DFT results

PBEsol run on monoclinic YInB2N4 [P2/m] finished: cell volume per atom = 13.1 Å³ per atom
PBEsol run on B2 ZrRu [Pm-3m] finished: cell volume per atom = 16.9 Å³ per atom; vs expt.: volume 17.21 Å³/atom (diffraction)
PBE run on rhombohedral ordered Mg0.5Zn0.5O [R3m], +1.5% biaxial strain in the (0001) plane finished: cell volume per atom = 12.5 Å³ per atom
PBEsol run on W2Co [Fmmm] finished: cell volume per atom = 13.7 Å³ per atom
GFN1-xTB (tight binding) run on monoclinic RuCo2NiSi8 [C2/m], at 3 GPa finished: cell volume per atom = 14.3 Å³ per atom
PET-OMat-S (machine-learned potential) run on ferroelectric lithium niobate [R3c], -1.5% biaxial strain in the (11-20) plane finished: cell volume per atom = 10.8 Å³ per atom; vs expt.: unstrained LiNbO3 (R3c): volume 10.62 Å³/atom (293 K, diffraction)
PBEsol run on rhombohedral Ga7Te10 [R32], at 6 GPa finished: cell volume per atom = 26.4 Å³ per atom; vs expt.: Ga7Te10 (R32) at ambient pressure: volume 31.10 Å³/atom (diffraction)
PBE run on monoclinic InAg7O4 [C2/m], at 20 GPa finished: cell volume per atom = 14.6 Å³ per atom